Simulation summary

## monoclinic CoIrAl5 (space group Cm, #8)
MACE-MPA-0 (machine-learned potential) results
B0: 119 GPa

## rhombohedral Mn3CoSi4 (space group R3, #146), uniaxial [0001] strain of -3%
DFT (PBE) results
average volume per atom: 11.1 Å³/atom

## cubic PdNiSi (space group F-43m, #216)
PW91 results
electronic density of states at the Fermi level N(EF): 0.552 states/eV per atom
average vF: 7.259 10⁵ m/s

## SnSi3Ge4 (space group P3m1), +0.5% biaxial strain in the (11-20) plane
DFT (PBEsol) results
average DOS within approximately ±0.2 eV of the Fermi level: 0.047 states/eV per atom
E_strained − E_unstrained: 0.491 meV/atom
half-trace of the in-plane stress tensor (compression negative): 0.776 GPa

## orthorhombic SrYCoO4 (space group Cmcm, #63), Amm2 configuration, 78% heteroatomic pairs
DFT (PBEsol) results
magnetization M: 0.12 Bohr magnetons per atom

## orthorhombic ordered Hf0.5Ti0.5Ge (space group Pmma, #51)
PET-OMAD-S (machine-learned potential) results
heat of formation: -0.53 eV atom⁻¹

## orthorhombic ordered NiGe0.5Si0.5 (space group Pmm2, #25), uniaxial [001] strain of +2.4%
DFT-LDA results
average DOS within approximately ±0.2 eV of the Fermi level: 0.320 states/eV per atom
average vF: 5.952 10⁵ m/s

## cubic ordered SnSe0.75S0.25 (space group Pm-3m, #221)
DFT (r2SCAN) results
calculated band gap: 0.00 eV
experiment: SnSe0.75S0.25 (alloy, Pnma): band gap = 0.94 eV (300 K)

## orthorhombic ordered Hf0.4Zr0.2Ti0.4N (space group Imm2, #44), +3% (001) biaxial strain
DFT (PBEsol) results
longest center-to-vertex distance in the Hf coordination polyhedron: 2.275 angstrom
(001) out-of-plane strain: -1.967 %

## hexagonal PbHgS2 (space group P-6m2, #187)
rev-vdW-DF2 results
heat of formation: -0.16 eV atom⁻¹

## cubic MoCo2 (space group Fd-3m, #227), +2.4% biaxial strain parallel to (001), zero out-of-plane strain
DFT (PBEsol) results
magnetization M: 0.61 Bohr magnetons per atom

## Hf2Zr2NbC3N2 (space group Imm2)
DFT (r2SCAN) results
average volume per atom: 12.1 Å³/atom

## WTiO4 (space group Cmmm), -1.5% biaxial strain in the (100) plane
DFT (PBEsol) results
lattice constant a: 6.659 angstrom
length of lattice vector b: 6.748 angstrom
cell parameter along the c axis: 2.792 angstrom
calculated density: 7.827 g cm⁻³
⟨dNN⟩: 1.950 angstrom
longest center-to-vertex distance in the O coordination polyhedron: 1.994 angstrom

## monoclinic ordered Ta1.5Nb1.5CN2 (space group Pm, #6), -1% (010) biaxial strain
DFT (PBEsol) results
calculated band gap: 0.00 eV

## Zn2NbAsO7 (space group C2/m)
hybrid DFT (HSE06) results
calculated direct gap Eg,dir: 4.948 eV

## Ta2O5 (space group Pbam), -1.2% biaxial strain in the (010) plane
DFT (PBE) results
average electron effective mass: 0.73 m_e